First-principles data

## TiSi$_2$N$_4$ in I$\bar{4}$2d, no. 122
DFT (r2SCAN) results
density: 3.63 g/cm³
energy above competing phases: 194 meV/atom
cohesive energy: 5.97 eV/atom

## Fe$_3$MoO$_6$ in R$\bar{3}$, no. 148
r²SCAN+U results
density: 5.31 g/cm³

## CsMgMnSb2 in P42/mmc
DFT (r2SCAN) results
density: 4.52 g/cm³
energy above competing phases: 34 meV/atom
cohesive energy: 2.65 eV/atom
states at Fermi level: 0.30 per eV per atom

## SrLaCuN$_2$ in P4/nmm, no. 129
DFT (r2SCAN) results
density: 5.94 g/cm³
energy above competing phases: 15 meV/atom
cohesive energy: 4.77 eV/atom
states at Fermi level: 0.09 per eV per atom

## LaGa$_3$O$_6$ in C2/c, no. 15
r²SCAN+rVV10 results
density: 6.05 g/cm³
cohesive energy: 5.61 eV/atom

## SrB2TeO6 in P-1, no spin
DFT (r2SCAN) results
density: 4.08 g/cm³
cohesive energy: 5.66 eV/atom

## Zn$_2$ZrO$_4$ in Cc, no. 9
DFT (r2SCAN) results
density: 5.73 g/cm³
energy above competing phases: 53 meV/atom
cohesive energy: 5.34 eV/atom

## scandium(III) oxide (Sc$_2$O$_3$) in R$\bar{3}$c, no. 167, no spin
r²SCAN+rVV10 results
density: 3.95 g/cm³
cohesive energy: 7.27 eV/atom
experiment: Sc2O3 (Ia-3): density = 3.864 g/cm³ (powder, given as specific gravity), cohesive energy = 7.03 eV per atom (with the zero-point motion left in, extrapolated to 0 K, from enthalpies of formation and atomisation)

## BiAlRuTe$_5$ in Pnma, no. 62
r²SCAN+rVV10 results
density: 6.91 g/cm³
energy above competing phases: 148 meV/atom
cohesive energy: 3.44 eV/atom

## Y$_5$C$_3$P in Pbam, no. 55
DFT (r2SCAN) results
density: 4.87 g/cm³
energy above competing phases: 12 meV/atom
cohesive energy: 5.95 eV/atom
states at Fermi level: 0.02 per eV per atom

## KNaNb2O4 in P-3m1
r²SCAN+rVV10 results
density: 5.57 g/cm³
energy above competing phases: 2 meV/atom
cohesive energy: 5.82 eV/atom

## LiCu$_3$Al$_4$Te$_8$ in P$\bar{4}$, no. 81
DFT (r2SCAN) results
density: 4.93 g/cm³
energy above competing phases: 6 meV/atom
cohesive energy: 3.39 eV/atom